DFT results

crystal & space group & case & theory & remark & result & measured \\
\hline
B3ON2F & Pmmn & - & HSE06 & - & calculated E$_{g}$ 6.34 eV & - \\
TiVO$_{3}$ & R3c & - & HSE06 & - & calculated smallest direct band-gap energy E$_{g}$,dir 1.53 eV & - \\
PbZrS$_{3}$(100) surface & Pnma & - & r2SCAN+rVV10 & - & surface formation energy 0.69 J/m2 & - \\
Mg$_{5}$In$_{2}$Ga(112) surface & I4/mcm & - & r2SCAN & perhaps lowered by a distortion & surface formation energy 0.64 J/m2 & - \\
AgInGa2As2S2 & Pmc21 & - & HSE06 & - & calculated E$_{g}$ 1.19 eV & - \\
hexagonal Ge2Sb2Te5 & P-3m1 & - & r2SCAN+D4 & - & net magnetic moment μ 0.00 μB/atom & - \\
2H-copper aluminum oxide & P6$_{3}$/mmc & temperature: 300 & Boltzmann equation in r2SCAN & - & BTE-calculated mean phonon thermal conductivity κ$_{ph}$ at 300 K using the r²SCAN functional 63.66 W m⁻¹ K⁻¹; minimum principal component of κ$_{ph}$(300 K) from the BTE at the r²SCAN level 55.82 W m⁻¹ K⁻¹; lattice thermal conductivity anisotropy ratio κ$_{max}$/κ$_{min}$ at 300 K (BTE, r2SCAN) 1.42; mean fractional phonon linewidth at T = 300 K from r²SCAN Boltzmann transport calculations 1.27 %; fraction of the phonon thermal conductivity carried by interband tunneling at 300 K (r2SCAN BTE) 0.34 % & CuAlO2 (delafossite, R-3m): thermal conductivity 3.5 W/(m K) (298 K) \\
ZrNi$_{2}$Be$_{3}$(0001) surface & P6/mmm & - & r2SCAN+rVV10 & - & surface formation energy 2.67 J/m2 & - \\
V$_{5}$Ga$_{2}$C$_{3}$ & R$\bar{3}$m & - & r2SCAN & - & crystal density 6.38 g cm⁻³; signed distance to the hull of all other phases (positive above) -1 meV atom⁻¹; cohesive energy (E$_{coh}$) 5.78 eV per atom; DOS at the Fermi level 0.51 per eV per atom & - \\
Ba$_{4}$Tc$_{6}$O$_{19}$(100) surface & I23 & - & r2SCAN & - & WF 4.53 eV & - \\
BiGaO$_{3}$ & R3c & - & r2SCAN & - & electronic contribution to the dielectric constant 5.51; lowest optical phonon frequency ω$_{opt}$(Γ) 81 cm^-1; highest zone-centre phonon wavenumber with the longitudinal-optical (LO) correction 690 cm^-1; average polar-mode frequency ⟨ω⟩ 135 cm^-1 & - \\
Ta8O & I4/mmm & (110) surface & r2SCAN & - & surface formation energy 2.54 J/m2 & - \\
ScMg$_{9}$N$_{2}$(0001) surface & R3m & - & r2SCAN & - & surface formation energy 0.70 J/m2 & - \\
ordered PdSe$_{0.5}$S$_{1.5}$ & P2$_{1}$ & - & r2SCAN & - & shear modulus G 22 GPa; Young's modulus (Y) 55 GPa & - \\
C2H2B3N3 & R3m & - & r2SCAN+rVV10 & - & shear modulus G 90 GPa; Young's modulus (Y) 219 GPa & - \\
HgGa$_{2}$Si$_{6}$Se$_{2}$ & R$\bar{3}$m & - & HSEsol & - & calculated E$_{g}$ 1.36 eV & - \\
AgCu2Sc3Se6 & P2/m & (001) surface & r2SCAN & - & surface formation energy 0.25 J/m2 & - \\
BaScInWO$_{6}$ & F$\bar{4}$3m & - & r2SCAN & - & net magnetic moment μ 0.00 μB/atom & - \\
NaCuO & Cmme & temperature: 600, bands: hse06, doping: 21 & Boltzmann transport at a constant relaxation time (r2SCAN's bands fitted to HSE06's, with spin-orbit coupling) & - & thermopower at 600 K for hole doping of 10²¹ cm⁻³ within the constant scattering time approximation 82 uV/K; inertial (conductivity) effective mass at 10²¹ holes/cm³ and 600 K 1.15 m_e; hole complexity factor at 600 K and p = 10²¹ cm⁻³ 1.4; (S²σ)_max for hole doping (CRTA, τ = 10 fs, T = 600 K) 19.8 μW/(cm K²); best-axis power factor S²σ at optimal hole doping at 600 K for a relaxation time of 10 fs 44.7 μW/(cm K²); ratio of the maximum p-type power factor along the best axis to the worst-axis power factor at the same carrier concentration and 600 K 34.1 & - \\
MnV$_{5}$Cl$_{12}$ & P$\bar{3}$m1 & - & r2SCAN+U+rVV10 & - & enthalpy of formation -1.62 eV per atom & - \\
KHgZnF6 & F-43m & - & r2SCAN & - & crystal density 4.88 g cm⁻³; signed distance to the hull of all other phases (positive above) 51 meV atom⁻¹; cohesive energy (E$_{coh}$) 3.00 eV per atom; DOS at the Fermi level 0.28 per eV per atom & - \\
Zr$_{2}$Al$_{5}$Si(110) surface & C2/m & - & r2SCAN & - & surface formation energy 1.62 J/m2 & - \\
Mg$_{6}$Pd$_{3}$Sn & P4/mmm & - & r2SCAN & - & minimum over directions of the r2SCAN phonon-limited resistivity ρ at 300 K 8.68 μΩ cm; resistivity ratio of the least conductive to the most conductive direction at the r2SCAN level 1.46; r2SCAN electron-phonon resistivity at 77 K in the Ziman approximation 2.01 μΩ cm; r2SCAN relative temperature coefficient of the electron-phonon resistivity, d(ln ρ)/dT, at 300 K 0.348 % per K; r2SCAN Drude scattering time τ at 300 K 11.2 fs; ħω_p (r²SCAN) 6.72 eV & - \\
scheelite-type BaMoO4 & I41/a & - & r2SCAN+U & - & bulk modulus B$_{0}$ 63 GPa & bulk modulus 56 GPa (scheelite, high-pressure synchrotron powder X-ray diffraction) \\
chlorine monofluoride & I4mm & - & r2SCAN+rVV10 & - & enthalpy of formation -0.39 eV per atom & - \\
cubic double perovskite strontium aluminum niobate & - & temperature: 300 & HSE06 & - & HSE06 κ$_{ph}$(300 K) along the crystallographic c axis from the Peierls–Boltzmann equation 9.38 W m⁻¹ K⁻¹ & - \\
Ti$_{5}$Be$_{2}$B$_{8}$ & Cmmm & - & r2SCAN & - & minimum over directions of the phonon-limited resistivity ρ at 300 K (r2SCAN, with SOC correction if any) 13.16 μΩ cm & - \\
V2BeSi3 & C2221 & - & r2SCAN & - & shear modulus G 125 GPa; Young's modulus (Y) 303 GPa & - \\
Zr$_{2}$TiS$_{3}$Cl$_{3}$ & Pmmn & wavelength: 633, thickness: 10 & r2SCAN+rVV10 & - & reflectance difference between polarizations at 633 nm 57 points & - \\
Gd$_{2}$NpO$_{6}$ & Immm & - & r2SCAN+U & with a line 84% as strong at 299 cm⁻¹ & position of the strongest IR band 352 cm^-1 & - \\
NiIr$_{3}$(111) surface & Pm$\bar{3}$m & - & r2SCAN & - & surface formation energy 2.23 J/m2 & - \\
Na$_{4}$Ca(CN$_{2}$)$_{3}$ & Im$\bar{3}$m & - & r2SCAN & - & calculated E$_{g}$ 3.86 eV & - \\